Computed values

With hybrid DFT (HSE06), we obtain for Rb2CdUTe4 (space group P2/m) a calculated min. direct gap of 1.60 eV.
Calculations on Rb3SrMg2F9 (space group P-3m1) with DFT (r2SCAN) yield a calculated min. direct gap of 7.72 eV.
Calculations on monoclinic Cs3Rb2InBr6 (space group C2/m) with r2SCAN+rVV10 yield a calculated min. direct gap of 3.53 eV.
With hybrid DFT (HSE06), we obtain for monoclinic Ca5PaN5 (space group C2/m) a calculated min. direct gap of 0.84 eV, a calculated electronic band gap E_g with SOC included of 0.61 eV and a calculated direct gap E_g,dir with spin-orbit coupling included of 0.61 eV.
Calculations on monoclinic K2Li2NpTe4 (space group C2/m) with hybrid DFT (HSE06) yield a calculated min. direct gap of 1.51 eV.
Calculations on trigonal PaRhSbH (space group P3m1) with hybrid DFT (HSE06) yield a calculated min. direct gap of 0.82 eV, a calculated electronic band gap E_g with SOC included of 0.35 eV and a calculated direct gap E_g,dir with spin-orbit coupling included of 0.58 eV.
With hybrid DFT (HSE06), we obtain for cubic LiVOsSi (space group F-43m) a calculated min. direct gap of 1.54 eV, a calculated electronic band gap E_g with SOC included of 0.71 eV and a calculated direct gap E_g,dir with spin-orbit coupling included of 1.33 eV.
With hybrid DFT (HSE06), we obtain for orthorhombic CrTiO3(OH) (space group Pmc2_1) a calculated min. direct gap of 3.52 eV.
With hybrid DFT (HSE06), we obtain for monoclinic YNpBr6 (space group C2) a calculated min. direct gap of 3.40 eV.
With hybrid DFT (HSE06), we obtain for trigonal phosphorus (space group P-3m1) a calculated min. direct gap of 2.46 eV and a calculated electronic band gap E_g with SOC included of 0.81 eV. Experiment gives P (black phosphorus (orthorhombic), Cmce) a band gap of 0.33 eV (4.4 K, scanning tunneling spectroscopy). Experiment gives P (black phosphorus, Cmce) a band gap of 0.3 eV (bulk).
Calculations on trigonal RbGeIO6 (space group P312) with hybrid DFT (HSE06) yield a calculated min. direct gap of 4.72 eV, a calculated electronic band gap E_g with SOC included of 4.62 eV and a calculated direct gap E_g,dir with spin-orbit coupling included of 4.72 eV.
Calculations on rhombohedral KLaO2 (space group R-3m) with hybrid DFT (HSE06) yield a calculated min. direct gap of 5.23 eV and a calculated electronic band gap E_g with SOC included of 5.15 eV.
Calculations on triclinic C10H11N3O2 (space group P-1) with hybrid DFT (HSE06) yield a calculated min. direct gap of 2.60 eV and a calculated electronic band gap E_g with SOC included of 2.54 eV.
Calculations on cubic NaYNiH6 (space group F-43m) with hybrid DFT (HSE06) yield a calculated min. direct gap of 1.33 eV.
Calculations on monoclinic barium vanadium sulfide (space group Cc) with DFT (r2SCAN) yield a calculated min. direct gap of 0.73 eV.
With hybrid DFT (HSE06), we obtain for orthorhombic TlCoUS3 (space group Cmcm) a calculated min. direct gap of 1.95 eV.
With hybrid DFT (HSE06), we obtain for orthorhombic NpAm2N4 (space group Pbam) a calculated min. direct gap of 2.08 eV.
With r2SCAN+U+rVV10, we obtain for Hg3VS2F6 (space group C2/m) a calculated min. direct gap of 1.49 eV and a calculated electronic band gap E_g with SOC included of 1.30 eV.
With hybrid DFT (HSE06), we obtain for orthorhombic KNaAs3 (space group Fmmm) a calculated min. direct gap of 0.64 eV, a calculated electronic band gap E_g with SOC included of 0.32 eV and a calculated direct gap E_g,dir with spin-orbit coupling included of 0.62 eV.
Calculations on epsilon-silver vanadium oxide with DFT (r2SCAN) yield a calculated min. direct gap of 1.00 eV.
Calculations on YZnInS3 (space group Cmcm) with hybrid DFT (HSE06) yield a calculated min. direct gap of 2.69 eV and a calculated electronic band gap E_g with SOC included of 2.57 eV.
With hybrid DFT (HSE06), we obtain for VFeCoBe (space group F-43m) a calculated min. direct gap of 1.21 eV, a calculated electronic band gap E_g with SOC included of 1.16 eV and a calculated direct gap E_g,dir with spin-orbit coupling included of 1.20 eV.
Calculations on triclinic Mn8O13F3 (space group P1) with hybrid DFT (HSE06) yield a calculated min. direct gap of 1.22 eV.
Calculations on orthorhombic SrGa4O7 (space group Pmn2_1) with hybrid DFT (HSE06) yield a calculated min. direct gap of 4.45 eV and a calculated electronic band gap E_g with SOC included of 4.45 eV.
Calculations on tetragonal K3Np2O5F2 (space group I4/mmm) with hybrid DFT (HSE06) yield a calculated min. direct gap of 2.63 eV.
With hybrid DFT (HSE06), we obtain for monoclinic C15H18BrNO3 (space group P2_1) a calculated min. direct gap of 3.87 eV and a calculated electronic band gap E_g with SOC included of 3.82 eV.
Calculations on trigonal LaMgReO6 (space group P312) with hybrid DFT (HSE06) yield a calculated min. direct gap of 3.53 eV, a calculated electronic band gap E_g with SOC included of 3.32 eV and a calculated direct gap E_g,dir with spin-orbit coupling included of 3.43 eV.
With hybrid DFT (HSE06), we obtain for trigonal YHfSbO6 (space group P-31c) a calculated min. direct gap of 5.49 eV, a calculated electronic band gap E_g with SOC included of 5.49 eV and a calculated direct gap E_g,dir with spin-orbit coupling included of 5.49 eV.
With r2SCAN+rVV10, we obtain for C6H8O6U (space group P-1) a calculated min. direct gap of 2.91 eV and a calculated electronic band gap E_g with SOC included of 2.61 eV.
Calculations on C16H20CuN4O6 (space group P-1) with r2SCAN+rVV10 yield a calculated min. direct gap of 2.05 eV.
With hybrid DFT (HSE06), we obtain for tetragonal LaTaN2S (space group P4mm) a calculated min. direct gap of 1.62 eV, a calculated electronic band gap E_g with SOC included of 1.60 eV and a calculated direct gap E_g,dir with spin-orbit coupling included of 1.60 eV.
With hybrid DFT (HSE06), we obtain for tetragonal NiTiTaO6 (space group P4_2nm) a calculated min. direct gap of 2.18 eV and a calculated electronic band gap E_g with SOC included of 2.10 eV.